formula; symmetry; case; measured; method; result
Hf3O5(TeO3); P-3; -; -; r2SCAN meta-GGA; bulk modulus 83 GPa
Y4GeTe3; Cmmm; -; -; r2SCAN meta-GGA; net magnetic moment 0.00 μB per atom
YbIrIn; Pnma; -; -; r2SCAN meta-GGA; volume 21.1 Å³ per atom
ZrPtSi; Pnma; -; -; r2SCAN meta-GGA; formation energy -1.24 eV per atom
Ba5SrMg2Si4O16; P2/c; -; -; DD-RSH-CAM with spin-orbit coupling; calculated band gap 8.37 eV
CdGeN2; Pna21; (120) face; -; r2SCAN meta-GGA; surface energy 1.63 J/m²
Sr2PtO4; Pbam; -; -; r2SCAN meta-GGA; "shear modulus 50 GPa; Young's modulus 130 GPa"
3R-AgFeO2; -; -; volume 12.39 Å³/atom (diffraction); r²SCAN+U; volume 12.5 Å³ per atom
FeC; F-43m; -; -; r²SCAN+rVV10; volume 9.3 Å³ per atom
LaZr3C2N2; R-3m; -; -; r2SCAN meta-GGA; volume 13.9 Å³ per atom
MgZnAlO2(BO3); Pbam; (201) face; -; DFT (PBEsol); ionization potential 5.56 eV
Mo6TlB6; P-4m2; (001) face; -; the study of adsorption in HSE06+D4 (starting from r²SCAN's structures); adsorption energy of O by HSE06+D4 0.58 eV
SrSn2Bi; P4/mmm; (110) surface; -; r²SCAN+rVV10; work function 3.78 eV
VCrSnSb; P3m1; -; -; r2SCAN meta-GGA; formation energy 0.03 eV per atom
TlOsO4; I41/a; -; -; r2SCAN meta-GGA; "largest atomic moment 0.29 μB; magnetisation 0.00 T; size of the spin polarisation at Fermi level 0.00 %; lead of parallel spins over the best other order -10.6 meV per magnetic atom"
SrLaInSiO6; R3; H_i center; -; r2SCAN meta-GGA; "binding energy of one added H atom -2.99 eV; volume that one added H atom takes up 16.0 Å³; change of the cell's net moment with one H atom added 1 μB"